Computed values

formula	symmetry	system	functional	remark	result	expt.
trigonal Si5 Sn1	#156	-	GFN1-xTB (tight binding)	-	bulk modulus 76 GPa	-
tetragonal Mg3 Y1 Zn4	#123	-	HSE06	-	density of states within about 0.2 eV of the Fermi level 0.377 states/eV per atom	-
10H-ZnS	-	(0001)-plane biaxial strain: -0.8%	r2SCAN	-	volume 19 Å³ per atom	unstrained ZnS (10-layer polytype, P63mc): volume 19.76 Å³/atom (diffraction)
rhombohedral Mg2 Pt3 Si1	#166	fixed Mg2Ni3Si cell	r2SCAN	-	mean distance to the nearest neighbour 2.448 Å; mean distance from the Pt site to its 12 nearest neighbours 2.602 Å	-
monoclinic Mg1 O7 Sb2 Zn1	#5	-	LDA	doubtful	hole mass (harmonic mean over directions) 2.442 m_e	-
tetragonal Au1 Nb2 Pt1	#123	fixed Nb2PtNi cell	HSE06	doubtful	density of states within about 0.2 eV of the Fermi level 0.379 states/eV per atom; mean Fermi velocity 5.835 10⁵ m/s	-
tetragonal Pd1 Ta4	#139	-	HSE12s	-	bulk modulus 210 GPa	-
monoclinic Cs1 H1 I1 O1 Rb1	#8	-	r2SCAN	-	volume 33 Å³ per atom	-